DFT results

In the lab, NbC (Fm-3m) shows a bulk modulus of 281 GPa (powder, synchrotron X-ray diffraction in a diamond anvil cell to 38 GPa). r²SCAN predicts that NbC [P6<sub>3</sub>/mmc] has a bulk modulus of 307 GPa.

GGA-PBEsol gives NiHfGe [F-43m] a bulk modulus of 160 GPa.

GGA-PBEsol predicts that InYN<sub>2</sub> [P-4m2] has a bulk modulus of 123 GPa.

PET-OMAD-S (machine-learned potential) gives LaRu2Si2 [Fmmm] a bulk modulus of 127 GPa.

GGA-PBEsol predicts that TiSiC<sub>2</sub> [R3m] (+1.5% biaxial strain in the (0001) plane) has a bulk modulus of 174 GPa.

GGA-PBEsol predicts that AlBPSb [P3m1] has a bulk modulus of 91 GPa.

GGA-PBEsol gives rutile OsO<sub>2</sub> (at 5 GPa) a bulk modulus of 338 GPa.

Experimentally, Cd (P63/mmc) has a bulk modulus of 46 GPa (hcp, polycrystal, 300 K, isothermal, third-order Birch-Murnaghan fit, high-pressure x-ray diffraction). GGA-PBEsol gives hcp Cd a bulk modulus of 56 GPa.

PW91 predicts that Al<sub>3</sub>Rh [Pm-3m] has a bulk modulus of 134 GPa.

Measurements on BP (zinc blende, F-43m) find a bulk modulus of 173 GPa (elastic measurements). GGA-PBEsol predicts that wurtzite BP [P6<sub>3</sub>mc] has a bulk modulus of 170 GPa.

PET-OMAD-S (machine-learned potential) predicts that ordered Ba<sub>0.75</sub>Sr<sub>0.25</sub> [Fm-3m] has a bulk modulus of 9 GPa.

PET-MAD-S 1.6 (machine-learned potential) gives Cu<sub>2</sub>Sc [I4/mmm] a bulk modulus of 100 GPa.

MACE-MPA-0 (machine-learned potential) predicts that Al<sub>2</sub>MoV<sub>3</sub>N<sub>2</sub> [P3m1] has a bulk modulus of 211 GPa.

GGA-PBEsol gives CuAlTi<sub>2</sub> [P4mm] a bulk modulus of 128 GPa.

PET-OMAD-S (machine-learned potential) predicts that B2 AlRh [Pm-3m] has a bulk modulus of 190 GPa.

GGA-PBEsol predicts that Sc3TiRu4 [Im-3m] has a bulk modulus of 175 GPa.

GGA-PBEsol predicts that antifluorite Li<sub>2</sub>Te has a bulk modulus of 27 GPa.

PET-OMAD-S (machine-learned potential) gives CdCaC<sub>2</sub>O<sub>6</sub> [R-3] a bulk modulus of 90 GPa.

Experimentally, unstrained TlCl (Pm-3m) has a bulk modulus of 23.8 GPa. PET-OMAD-S (machine-learned potential) predicts that TlCl [Fm-3m] (on the lattice of CsCl) has a bulk modulus of 5 GPa.

GGA-PBEsol gives YSc3B8 [P6/mmm] a bulk modulus of 192 GPa.

Experiment gives unstrained ZnO (wurtzite, P63mc) a bulk modulus of 143.58 GPa (single crystal, 293 K, adiabatic, Hill average, ultrasonic pulse). GGA-PBEsol gives ZnO [F-43m] (+2.4% uniaxial strain along [110]) a bulk modulus of 143 GPa.

EAM (force field) gives PtMo<sub>2</sub>W [P4/mmm] a bulk modulus of 148 GPa.

GGA-PBEsol predicts that Al<sub>2</sub>CuTi [P4/mmm] has a bulk modulus of 126 GPa.

Measurements on InP (F-43m) find a bulk modulus of 71 GPa (cubic). GGA-PBEsol gives InP a bulk modulus of 67 GPa.

SevenNet-l3i5+D3(BJ) (machine-learned potential) gives MgSrO<sub>2</sub> [P4/mmm] a bulk modulus of 110 GPa.

PET-MAD-S 1.6 (machine-learned potential) gives ordered AlP<sub>0.75</sub>As<sub>0.25</sub> [P-4m2] a bulk modulus of 76 GPa.

GGA-PBEsol gives MgZnO2 [P4/mmm] a bulk modulus of 174 GPa.

PET-OMAD-S (machine-learned potential) predicts that half-Heusler ZnLiN has a bulk modulus of 123 GPa.

r²SCAN gives Ti4CN3 [P4/mmm] a bulk modulus of 288 GPa.

PET-OMAD-S (machine-learned potential) predicts that L12 AuAg<sub>3</sub> [Pm-3m] has a bulk modulus of 123 GPa.

In the lab, MgS (Fm-3m) shows a bulk modulus of 78.9 GPa. GGA-PBE gives rock-salt MgS [Fm-3m] a bulk modulus of 74 GPa.

GGA-PBEsol gives NiIn<sub>2</sub> [I4/mcm] a bulk modulus of 91 GPa.